Calculated properties

CaBaSn$_{2}$O$_{6}$ (P4/mmm) by r2SCAN => mean atomic volume 14 Å3/atom
Pd$_{5}$Hg (P3m1), (11$\bar{2}$0)-plane biaxial strain: -0.5% by SevenNet-0 (machine-learned potential) => mean atomic volume 16 Å3/atom
LaFeAl2O6 (I-42m) by PBEsol (remark: not the ground state) => mean atomic volume 10 Å3/atom
TaN (P$\bar{6}$2m) by SevenNet-0 (machine-learned potential) => mean atomic volume 12 Å3/atom; vs lab value: volume 11.34 Å³/atom (diffraction)